KB3H8 (Cmcm): calculated and measured properties

Volume
- expt.: 10.25 Å³/atom (298 K, diffraction)
- calculated, r²SCAN: 9.68 Å³/atom